{"compound": "tin silicide SnSi2", "space_group": "I-4m2, No. 119", "system": "at 4 GPa", "method": "WC", "remark": "doubtful: the gap is so narrow that the bands may be crossed or inverted", "calculated band gap [eV]": 0.1}
{"compound": "Sn2Pb2SeSTe2", "space_group": "Pm, No. 6", "method": "HSE06", "energy of formation [eV per atom]": -0.4}
{"compound": "SnGe4S2Te3", "space_group": "Cm, No. 8", "method": "r²SCAN", "lowest optical phonon at the zone centre (negative if imaginary) [cm⁻¹]": 33.71}
{"compound": "RbNaTeSe", "space_group": "P3m1, No. 156", "method": "MGGAC", "hole mass (harmonic mean over directions) [m_e]": 1.159}
{"compound": "TaRh2 intermetallic", "space_group": "Cmmm, No. 65", "method": "HSEsol+SOC", "density of states within about 0.2 eV of the Fermi level [states/eV per atom]": 0.305}
{"compound": "potassium praseodymium sulfide KPrS2", "space_group": "R-3m, No. 166", "experimental value": "volume 27.77 Å³/atom (302 K, diffraction)", "method": "PET-OMat-S (machine-learned potential)", "volume [Å³ per atom]": 29}
{"compound": "cobalt tin silicide CoSnSi", "space_group": "F-43m, No. 216", "method": "PET-OMAD-S (machine-learned potential)", "shear modulus (Hill average) [GPa]": 45.90, "Young's modulus (Hill average) [GPa]": 123.9, "highest zone-centre vibration of the computed cell [cm⁻¹]": 287.2, "energy of mixing from CoSi2 and CoSn2 in the Fm-3m structure [meV/atom]": 162, "Poisson's ratio (Hill average)": 0.350, "longitudinal speed of sound in a polycrystal [km/s]": 5.252}
{"compound": "calcium palladium nickel phosphide CaPdNiP2", "space_group": "I-4m2, No. 119", "method": "HSE06", "density of states within about 0.2 eV of the Fermi level [states/eV per atom]": 0.312}
{"compound": "yttrium zinc titanium oxide Y2ZnTiO6", "space_group": "R-3, No. 148", "method": "r²SCAN", "lowest optical phonon at the zone centre (negative if imaginary) [cm⁻¹]": -64.70, "mean electronic relative permittivity": 4.841, "long-wavelength refractive index (mean over directions)": 2.200, "birefringence (extraordinary less ordinary index)": -0.035}
{"compound": "MgPb2SnSe2S2", "space_group": "P2/m", "method": "BLYP", "energy of formation [eV per atom]": -0.7}
{"compound": "LaCN2I", "space_group": "P21/m, No. 11", "method": "r2SCAN+rVV10", "remark": "doubtful", "hole mass (harmonic mean over directions) [m_e]": 0.605}
{"compound": "Nb3W5 intermetallic", "space_group": "C2, No. 5", "method": "r²SCAN", "volume [Å³ per atom]": 17}
{"compound": "Cu2HgSnS2Se2", "space_group": "C2", "method": "r²SCAN", "lattice constant a [Å]": 12.55, "lattice constant b [Å]": 5.716, "lattice constant c [Å]": 5.731, "density [g/cm³]": 6.045, "mean distance to the nearest neighbour [Å]": 2.384, "β of the conventional cell [°]": 116.7}
{"compound": "RhSn intermetallic", "space_group": "P63/mmc, No. 194", "method": "HISS", "calculated band gap [eV]": 0.0}
{"compound": "aluminum phosphide AlP", "space_group": "P42/mnm, No. 136", "experimental value": "AlP (F-43m): Debye temperature 687 K (300 K)", "method": "r²SCAN", "elastic Debye temperature [K]": 478.4}
{"compound": "K5AuO2Se", "space_group": "P4/mmm", "system": "on the lattice of K5AuO2Te", "method": "PBEsol", "lowest optical phonon at the zone centre (negative if imaginary) [cm⁻¹]": 51.66}
{"compound": "Ga3AlN2P2", "space_group": "R3m", "method": "MS-B86bl", "density of states within about 0.2 eV of the Fermi level [states/eV per atom]": 0.064}
{"compound": "sodium lithium yttrium antimonide NaLi2YSb2", "space_group": "P-3m1, No. 164", "method": "PBEsol", "density of states within about 0.2 eV of the Fermi level [states/eV per atom]": 0.075, "shear modulus (Hill average) [GPa]": 35.66, "Young's modulus (Hill average) [GPa]": 83.56, "elastic constant C11 [GPa]": 98.63, "elastic constant C12 [GPa]": 19.46, "elastic constant C13 [GPa]": 21.04}
{"compound": "ordered Zr0.5Ti0.5O2", "space_group": "Pc, No. 7", "system": "on the lattice of HfZrO4", "experimental value": "unstrained Zr0.5Ti0.5O2 (alloy, Pbcn): highest zone-centre phonon 799 cm⁻¹ (Raman spectroscopy)", "method": "PET-OMat-S (machine-learned potential)", "remark": "without LO-TO splitting", "top optical phonon [cm⁻¹]": 713}
{"compound": "NbHfSi2C4", "space_group": "P3m1, No. 156", "system": "-2.25% biaxial strain in the (0001) plane, other dimensions held", "method": "r²SCAN", "lowest optical phonon at the zone centre (negative if imaginary) [cm⁻¹]": 35.45}
{"compound": "ordered Ge0.125Si0.875", "space_group": "Cm, No. 8", "method": "HSE06", "calculated smallest direct gap [eV]": 1.441}
{"compound": "Cu2Al3", "space_group": "I4/mmm", "method": "rev-vdW-DF2", "energy of formation [eV per atom]": -0.1}
{"compound": "CsLiSnBr4Cl2", "space_group": "C2", "system": "-1% biaxial strain in the (001) plane", "method": "HSE06", "calculated band gap [eV]": 3.4}
{"compound": "CsHSe", "space_group": "Ama2", "method": "LDA", "remark": "doubtful", "hole mass (harmonic mean over directions) [m_e]": 0.901}